Calculated properties

| Crystal | Space group | System | Functional | Remark | Result | experiment |
|---|---|---|---|---|---|---|
| CuAu-ordered Ga0.5Al0.5As | - | - | MS2 | doubtful: it includes the strain energy of another functional's geometry | energy difference ΔE with respect to the Pmc21 phase -8.51 meV/atom | - |
| AuTe2I | Pmma | - | PBE+D3(BJ) | - | mean atomic volume 30.8 A^3/atom | volume = 30.24 Å³/atom (diffraction) |
| ordered NbAs0.5P0.5 | Imm2 | - | DFT (LDA) | - | mean density of states in a window of roughly ±0.2 eV centred on EF 0.171 states/eV per atom | - |
| NbVSiGe | Pmmm | - | DFT-PBE | - | ΔHf -0.19 eV per atom | - |
| NaPdGa6 | P4/mmm | - | MACE-MPA-0 (machine-learned potential) | - | ΔHf -0.28 eV per atom | - |
| ordered Ge0.25Si0.75O2 | Pmmm | (001) in-plane biaxial strain of +1.6% | PET-OMAD-S+D3(BJ) (machine-learned potential) | - | E_strained − E_unstrained 9.817 meV/atom; average in-plane stress (σxx + σyy)/2 (tensile > 0) 11.83 GPa | - |
| SrPbF4 | P4/nmm | - | SevenNet-0+D3(BJ) (machine-learned potential) | without LO-TO splitting | highest-frequency Γ mode without LO–TO splitting 420 1/cm | - |
| Mg2HfZrO6 | P4/mmm | - | DFT-r2SCAN | - | mean atomic volume 13.5 A^3/atom | - |
| ZrMoS4 | P-6m2 | uniaxial strain ε = +0.75% along [11-20] | GFN1-xTB (tight binding) | - | E_strained − E_unstrained 0.344 meV/atom; uniaxial stress (+ tensile, − compressive) 0.749 GPa | - |
| YAlN2 | P-6m2 | - | GW (G0W0@PBE) | - | calculated Eg^dir 1.021 eV | - |
| Hf2Ti2VN5 | I4/mmm | - | PW91 | - | mean density of states in a window of roughly ±0.2 eV centred on EF 0.480 states/eV per atom | - |
| CdZnGe4O10 | Amm2 | -2.4% biaxial (001) strain at constant perpendicular cell length | DFT-PBEsol | - | average nearest-neighbour interatomic distance 1.860 Å; minimum first-shell distance around Zn 1.921 Å; maximum first-shell Zn–neighbour separation r_max 2.263 Å | - |
| Hf2S3Se | P3m1 | - | rVV10 | - | mean atomic volume 23.5 A^3/atom | - |
| rock-salt NaI | - | +1% biaxial (111) strain at constant perpendicular cell length | DFT-PBEsol | - | average nearest-neighbour interatomic distance 3.224 Å; minimum first-shell distance around I 3.224 Å; maximum first-shell I–neighbour separation r_max 3.224 Å | - |
| NaCaBr3 | Pm-3m | - | DFT-r2SCAN | doubtful | hole effective mass (harmonic mean over directions) 1.434 m0 | - |
| SnGe3Te4 | C2/m | -3.6% uniaxial strain along [100], other dimensions held | DFT-PBE | - | calculated band gap 0.00 eV | - |
| IrV3O6 | R3m | (0001) in-plane biaxial strain of +1.5% | DFT-PBE | - | length of lattice vector a 6.168 Å; c-axis lattice parameter 19.04 Å; volumetric mass density 3.502 g/cc; average nearest-neighbour interatomic distance 1.776 Å; minimum first-shell distance around O 1.714 Å; maximum first-shell O–neighbour separation r_max 1.851 Å | - |
| InCuO | Aem2 | - | DFT-PBEsol | - | ΔHf -0.44 eV per atom | - |
| Na5AuO2S | P4/mmm | (001) in-plane biaxial strain of -0.8% | DFT-PBE | - | relative change in the (001) interplanar spacing 0.377 % | - |
| ScAl3O6 | R-3 | - | HSE03 | - | calculated band gap 6.77 eV | - |
| Ge3SSeTe | P3m1 | - | WC | doubtful: it includes the strain energy of another functional's geometry | ΔHf -0.19 eV per atom | - |
| InBiGaAlSb4 | Aem2 | (100) in-plane biaxial strain of -3% | DFT-PBEsol | - | mean density of states in a window of roughly ±0.4 eV centred on EF 0.283 states/eV per atom; E_strained − E_unstrained 10.34 meV/atom; average in-plane stress (σxx + σyy)/2 (tensile > 0) -1.412 GPa | - |
| Li2WO4 | Fd-3m | - | HSE06@PBE | - | calculated band gap 6.57 eV | Li2WO4 (R-3): optical gap = 4.1 eV (direct-transition Tauc fit, Kubelka-Munk Tauc plot) |
| GeSi2 | I-4m2 | - | HSEsol | - | calculated Eg^dir 1.132 eV | - |
| wurtzite GaN | P63mc | +3% biaxial strain in the (0001) plane, other dimensions held | HSE06@PBE | - | calculated Eg^dir 2.690 eV | unstrained GaN (P63mc): band gap = 3.4 eV (bulk) |
| Co5Pd | Cm | spins ferromagnetic | DFT-PBEsol | - | ΔHf 0.06 eV per atom | - |
| hcp Cu | - | - | BLYP | - | θD from elastic constants 309.0 K | Cu (3-layer polytype, Fm-3m): Debye temperature = 315 K (calorimetric, Debye curve fitted where Cm = half of 3R) |
| Hg3S2Se | P3m1 | - | PET-OMAD-S (machine-learned potential) | - | G_Hill 13.86 GPa; VRH Young's modulus 38.34 GPa; single-crystal elastic constant C11 78.47 GPa; single-crystal elastic constant C12 44.72 GPa; single-crystal elastic constant C13 39.30 GPa; single-crystal elastic constant C33 85.94 GPa | - |
| ZrGeSi2O8 | P2/m | (100) in-plane biaxial strain of -2% | DFT-r2SCAN | - | electron band mass 0.80 m0 | - |
| ZnAl | Cmmm | - | DFT-PBE | - | mean density of states in a window of roughly ±0.2 eV centred on EF 0.367 states/eV per atom; average band velocity magnitude at EF 13.44 10⁵ m/s | - |
| YScGa2O6 | P-3m1 | +1.5% biaxial strain in the (10-10) plane | DFT-PBEsol | - | hole effective mass (harmonic mean over directions) 1.160 m0; E_strained − E_unstrained 4.052 meV/atom; average in-plane stress (σxx + σyy)/2 (tensile > 0) 3.887 GPa | - |
| ordered Zn2Sb0.5As0.5 | P4mm | - | optB88-vdW | - | calculated band gap 0.00 eV | - |